{"compound": "Al2InP2N", "space_group": "Imm2", "method": "PET-OMat-S+D3(BJ) (machine-learned potential)", "remark": "without LO-TO splitting", "top optical phonon [cm-1]": 716}
{"compound": "Hg5Se4Te", "space_group": "R3m", "system": "uniaxial strain ∥ [0001]: -1.2%", "method": "r²SCAN", "remark": "without LO-TO splitting", "top optical phonon [cm-1]": 174}
{"compound": "Li2CsTeI", "space_group": "I4mm", "method": "GGA-PBEsol", "remark": "without LO-TO splitting", "top optical phonon [cm-1]": 348}
{"compound": "FeCuC5N6O", "space_group": "I4mm", "system": "-2.4% biaxial strain in the (001) plane", "method": "GGA-PBEsol", "remark": "without LO-TO splitting", "top optical phonon [cm-1]": 2288}
{"compound": "HfSb2 (hafnium diantimonide)", "space_group": "P4/nmm", "system": "sheared by +2.25% between the [110] and [001] axes", "method": "GGA-PBEsol", "remark": "without LO-TO splitting", "top optical phonon [cm-1]": 206}
{"compound": "In3GaAsPSb2", "space_group": "Cm", "system": "-1.5% biaxial strain in the (001) plane", "method": "BEEF-vdW", "remark": "without LO-TO splitting", "top optical phonon [cm-1]": 319}
{"compound": "Li2GeMoN4", "space_group": "I-4", "system": "under biaxial strain of +2% in the (001) plane, other dimensions fixed", "method": "PET-OMAD-S (machine-learned potential)", "remark": "without LO-TO splitting", "top optical phonon [cm-1]": 895}
{"compound": "La2Zn", "space_group": "Cmcm", "method": "r²SCAN", "remark": "without LO-TO splitting", "top optical phonon [cm-1]": 122}
{"compound": "Sc4As3Se", "space_group": "Cmmm", "method": "GGA-PBEsol", "remark": "without LO-TO splitting", "top optical phonon [cm-1]": 272}
{"compound": "CuAgCdSnS4", "space_group": "I-4", "method": "PET-MAD-S 1.6 (machine-learned potential)", "remark": "without LO-TO splitting", "top optical phonon [cm-1]": 317}
{"compound": "InAlPBi", "space_group": "P-4m2", "method": "SG4", "remark": "without LO-TO splitting", "top optical phonon [cm-1]": 350}
{"compound": "Te2Se", "space_group": "P63mc", "system": "under 1.5 GPa pressure", "method": "rVV10", "remark": "without LO-TO splitting", "top optical phonon [cm-1]": 184}
{"compound": "BSi2As", "space_group": "I-42d", "system": "(001)-plane biaxial strain: +1.5%", "method": "PET-MAD-S 1.6+D3(BJ) (machine-learned potential)", "remark": "without LO-TO splitting", "top optical phonon [cm-1]": 728}
{"compound": "Pd2VNb", "space_group": "P4/mmm", "method": "HSE", "remark": "without LO-TO splitting", "top optical phonon [cm-1]": 237}
{"compound": "Al5P3BiSb", "space_group": "R3m", "system": "+5.4% shear strain between [1-100] and [0001]", "method": "GGA-PBEsol", "remark": "without LO-TO splitting", "top optical phonon [cm-1]": 432}
{"compound": "Pd8TeS", "space_group": "P-4", "method": "GGA-PBEsol", "remark": "without LO-TO splitting", "top optical phonon [cm-1]": 290}
{"compound": "LaAgPb", "space_group": "P63mc", "method": "r²SCAN", "remark": "without LO-TO splitting", "top optical phonon [cm-1]": 134}
{"compound": "Sc2CO", "space_group": "R-3m", "method": "GGA-PBEsol", "remark": "without LO-TO splitting", "top optical phonon [cm-1]": 637}
{"compound": "Ga3Pt2Sr", "space_group": "P6/mmm", "method": "SevenNet-l3i5 (machine-learned potential)", "remark": "without LO-TO splitting", "top optical phonon [cm-1]": 218}
{"compound": "Bi2PbS4", "space_group": "R-3m", "method": "r2SCAN+rVV10", "remark": "without LO-TO splitting", "top optical phonon [cm-1]": 260}
{"compound": "TaAl", "space_group": "P-6m2", "method": "PET-OMAD-S (machine-learned potential)", "remark": "without LO-TO splitting", "top optical phonon [cm-1]": 351}
{"compound": "Cs2GeCl2I2", "space_group": "I4/mmm", "method": "PET-OMAD-S (machine-learned potential)", "remark": "without LO-TO splitting", "top optical phonon [cm-1]": 135}
{"compound": "cubic indium(III) nitride", "system": "(001)-plane biaxial strain: +1.2%", "method": "r²SCAN", "remark": "without LO-TO splitting", "top optical phonon [cm-1]": 456, "experiment": "InN (F-43m): highest zone-centre phonon 457 cm⁻¹ (film, Raman scattering)"}
{"compound": "Mo3VTa2", "space_group": "P4/mmm", "method": "GGA-PBEsol", "remark": "without LO-TO splitting", "top optical phonon [cm-1]": 302}
{"compound": "Rh4As4Se3S", "space_group": "Cm", "method": "MACE-MPA-0 (machine-learned potential)", "remark": "without LO-TO splitting", "top optical phonon [cm-1]": 290}
{"compound": "FeCoScGe2", "space_group": "I-4m2", "method": "r²SCAN", "remark": "without LO-TO splitting", "top optical phonon [cm-1]": 346}
{"compound": "RhZr", "space_group": "Pm-3m", "method": "r²SCAN", "remark": "without LO-TO splitting", "top optical phonon [cm-1]": 158}
{"compound": "cubic CaZrF6", "space_group": "Fm-3m", "method": "GGA-PBEsol", "remark": "without LO-TO splitting", "top optical phonon [cm-1]": 627, "experiment": "highest zone-centre phonon 637 cm⁻¹ (powder, 295 K, micro-Raman)"}
{"compound": "ScIn2AlN4", "space_group": "I-4", "method": "MACE-MPA-0 (machine-learned potential)", "remark": "without LO-TO splitting", "top optical phonon [cm-1]": 626}
{"compound": "Sn2Rh", "space_group": "I4/mcm", "system": "(001)-plane biaxial strain: +2%", "method": "r²SCAN", "remark": "without LO-TO splitting", "top optical phonon [cm-1]": 229}
{"compound": "CdZn4S3Te2", "space_group": "R3m", "system": "at 4 GPa", "method": "r²SCAN", "remark": "without LO-TO splitting", "top optical phonon [cm-1]": 355}
{"compound": "Sn2Au", "space_group": "Pnnm", "method": "GGA-PBEsol", "remark": "without LO-TO splitting", "top optical phonon [cm-1]": 173}